First-principles data

| Crystal | Space group | System | Theory | Remark | Computed smallest direct gap [eV] | experiment |
|---|---|---|---|---|---|---|
| Fr2NiCl6 | Fm-3m | - | HISS+SOC | - | 2.659 | - |
| HgC4N2H4Br2 | C2/m | (100) surface, 6.0 Å film | DFT (r2SCAN) | - | 2.256 | - |
| (010)-oriented monoclinic HgIn2PbCl4 surface | C2/m | 8.7 Å thick film | DFT (r2SCAN) | - | 2.332 | - |
| monoclinic Sn4PtS5Se5 | Cm | 2D sheet, 2-layer slab | HSE06+D3(BJ) | - | 1.668 | - |
| monoclinic SrTaF7 | P2_1/m | - | r²SCAN+rVV10+SOC | - | 6.332 | - |
| (100)-oriented tetragonal ordered In0.5Ga0.25Al0.25Te surface | I-42m | 4.1 Å thick film | HISS | - | 1.106 | - |
| (100)-oriented monoclinic ordered Ge0.8Si0.2 surface | C2/m | film thickness: 17.2 Å, termination: H | DFT (PBEsol) | - | 0.825 | Ge0.8Si0.2 (hexagonal (lonsdaleite, 2H) random alloy, P63/mmc): band gap 0.57 eV (nanostructure, 4 K, photoluminescence) |
| monoclinic Pb4SnS5 | C2/m | - | DFT-LDA | doubtful: the gap is so narrow that the bands may be crossed or inverted | 0.040 | - |
| (010)-oriented monoclinic Ga5NPAs3 surface | Cm | 5.7 Å thick film | HSEsol | - | 1.487 | - |
| orthorhombic ordered SnS1.5Te0.5 | Pmc2_1 | 2D sheet, 1-layer | HSE06+D3(BJ) | - | 0.636 | - |
| LaSe2 | P21/c | (001) surface, 16.8 Å film | hybrid DFT (HSE06) | - | 1.600 | - |
| (110)-oriented cubic NaBaHgBi surface | F-43m | 14.1 Å thick film | HISS+SOC | - | 0.668 | - |